Calculated properties

* aluminum oxide chloride (Pmmn), 2D sheet, N = 2 layers: HSE06@PBE ionization energy 8.87 eV
* ilmenite sodium antimonate: DFT-PBE volume 13.6 Å³/atom; vs expt.: volume = 12.92 Å³/atom (diffraction)
* FeGe2 (I4/mcm), (101) surface, 3.7 Å film: DFT-PBE (remark: not the ground state) density of states within about 0.2 eV of the Fermi level 0.632 states/eV per atom, spin polarisation near the Fermi level -25.93 %, largest spin moment on one atom 1.885 μB
* ordered W₀.₅Mo₀.₅Si₂ (Cmme): PET-MAD-S 1.6 (machine-learned potential) energy of formation -0.39 eV/atom
* GaBAl2N4 (Pm): DFT (r2SCAN) hole mass (harmonic mean over directions) 0.677 m_e
* NaAg₂SbS₄ (100) (I4̄2m), 12.1 Å slab: DFT (LDA) ionization energy 5.63 eV
* Cs2PtC2 (P-3m1), (11-20) surface, 11.2 Å film: DFT-PBE ionization energy 1.98 eV
* MoGe (101̄0) (P6/mmm), 15.6 Å slab: DFT (r2SCAN) work function 4.23 eV
* NbWSSe₃ (P3m1): DFT-PBEsol (remark: doubtful) density of states within about 0.4 eV of the Fermi level 0.409 states/eV per atom
* W₂P₃N (Cm): PET-OMat-S (machine-learned potential) transverse speed of sound in a polycrystal 3.104 km/s, elastic Debye temperature 420.8 K
* NaCd (010) (Pmmn), 10.5 Å slab: DFT-PBEsol calculated band gap 0.00 eV
* Ag2Ga (P-62m), (10-10) surface, 13.6 Å film: MACE-MPA-0 (machine-learned potential) surface energy 0.75 J/m2
* β-silicon nitride (0001) (P6₃/m), 7.3 Å slab: PBEsol+D3(BJ) ionization energy 5.81 eV
* AgAl (112̄0) (R3̄m), 5.9 Å slab: DFT-PBE surface energy 0.79 J/m2
* PtNiAl₂ (I4/mmm), gallium replacing platinum, 1 out of 8: DFT-PBEsol density of states within about 0.4 eV of the Fermi level 0.353 states/eV per atom
* Ti2SnN3Br (P4/mmm), (110) surface, 8.6 Å film: DFT-PBEsol mean distance to the nearest neighbour 2.089 Å, distance between the film's outermost nuclei 8.449 Å, shortest distance between two atoms 1.881 Å